Simulation summary

rock-salt cadmium sulphide was studied in PET-OMat-S (machine-learned potential), where its bulk modulus equals 66 GPa. Measurements on CdS (hexagonal, P63mc) find a bulk modulus of 59 GPa (293 K, polycrystal average from single-crystal data).
Within PET-OMat-S (machine-learned potential), B2 TiFe is found to have a bulk modulus of 183 GPa.
MnCo2NiB2 (Cm, #8) was studied in PET-OMat-S (machine-learned potential), where its bulk modulus equals 222 GPa.
Within GFN1-xTB (tight binding), TaSi3C2Ge2 (P3m1, #156) is found to have a bulk modulus of 68 GPa.
Within MACE-MPA-0 (machine-learned potential), TaW2N3 (Amm2, #38) is found to have a bulk modulus of 464 GPa.
Within DFT-PBEsol, cobalt (Co) (Fm-3m, #225) is found to have a bulk modulus of 239 GPa. In the lab, it shows a bulk modulus of 182 GPa (300 K).
Hf6C5N (C2/m) was studied in PET-OMat-S (machine-learned potential), where its bulk modulus equals 240 GPa.
wurtzite AlN (P63mc) was studied in DFT-r2SCAN, where its bulk modulus equals 212 GPa. In the lab, it shows a bulk modulus of 210 GPa (wurtzite, derived from measured elastic constants).
Within DFT-r2SCAN, ZnSc2O4 spinel is found to have a bulk modulus of 165 GPa.
TiVSi4 (Amm2, #38) was studied in MACE-MPA-0 (machine-learned potential), where its bulk modulus equals 126 GPa.
Within PET-OMat-S (machine-learned potential), Co3PdNi3 (R3, #146) is found to have a bulk modulus of 173 GPa.
InAlAs2 (Amm2, #38) was studied in DFT-r2SCAN (remark: doubtful), where its bulk modulus equals 80 GPa.
Within SevenNet-l3i5 (machine-learned potential), zinc(II) oxide (ZnO) (R-3m, #166) (in the unit cell of NiO) is found to have a bulk modulus of 242 GPa. As measured, unstrained ZnO (wurtzite, P63mc) has a bulk modulus of 142.6 GPa.
manganese(II) sulfide (MnS) (Fm-3m, #225) was studied in PET-OMat-S (machine-learned potential) (remark: not the ground state), where its bulk modulus equals 61 GPa. Experiment gives MnS (Fm-3m) a bulk modulus of 81 GPa (alabandite, isothermal, static compression).
Within SevenNet-l3i5 (machine-learned potential), Co2Ni2VSi3 (Pm, #6) is found to have a bulk modulus of 178 GPa.
Within MACE-MPA-0 (machine-learned potential), TaHfN (P4/nmm, #129) is found to have a bulk modulus of 195 GPa.
Within MACE-MPA-0 (machine-learned potential), fcc ruthenium metal (at 4 gigapascals) is found to have a bulk modulus of 341 GPa. When Ru (P63/mmc) at ambient pressure is measured, the bulk modulus is 320.8 GPa (300 K).
Within PET-MAD-S 1.6 (machine-learned potential), W10GeSi5 (Fmm2, #42) is found to have a bulk modulus of 250 GPa.
rock-salt zinc telluride was studied in CHGNet 0.3.0 (machine-learned potential), where its bulk modulus equals 44 GPa. Experiment gives ZnTe (F-43m) a bulk modulus of 51 GPa.
Within MACE-MPA-0+D3(BJ) (machine-learned potential), LaYNb2O8 (C2, #5) is found to have a bulk modulus of 130 GPa.
BaAuBi (P63/mmc, #194) (in the unit cell of BaAgBi) was studied in DFT-PBEsol, where its bulk modulus equals 42 GPa.
B1 zirconium mononitride was studied in revPBE, where its bulk modulus equals 242 GPa. Measurements on ZrN (Fm-3m) find a bulk modulus of 248 GPa.
Within EAM (force field), NiW3 (Fm-3m) is found to have a bulk modulus of 237 GPa.
Within DFT-PBE, TaNb2P3 (P-6m2) is found to have a bulk modulus of 190 GPa.
Within DFT-r2SCAN, In2GaAs3 (P3m1, #156) is found to have a bulk modulus of 61 GPa.
AlFe3O6 (R3, #146) was studied in PET-OMat-S (machine-learned potential), where its bulk modulus equals 196 GPa.
GeS (R3m) was studied in DFT-PBEsol, where its bulk modulus equals 55 GPa. When GeS (alpha-SnS type, Pnma) is measured, the bulk modulus is 40.7 GPa.
rutile TiO2 (P42/mnm) was studied in DFT (LDA), where its bulk modulus equals 245 GPa. When it is measured, the bulk modulus is 216 GPa (rutile, 298 K).
Within DFT-r2SCAN, rock-salt titanium monocarbide (Fm-3m, #225) is found to have a bulk modulus of 264 GPa. In experiments on TiC (Fm-3m), the bulk modulus is 242 GPa (rock-salt).
SrAgPO4 (Cmcm, #63) was studied in MACE-MPA-0+D3(BJ) (machine-learned potential), where its bulk modulus equals 85 GPa.
Hg4SSe3 (Pm) was studied in DFT-PBEsol, where its bulk modulus equals 53 GPa.
RbTaF3 (Pm-3m, #221) was studied in MACE-MPA-0 (machine-learned potential), where its bulk modulus equals 75 GPa.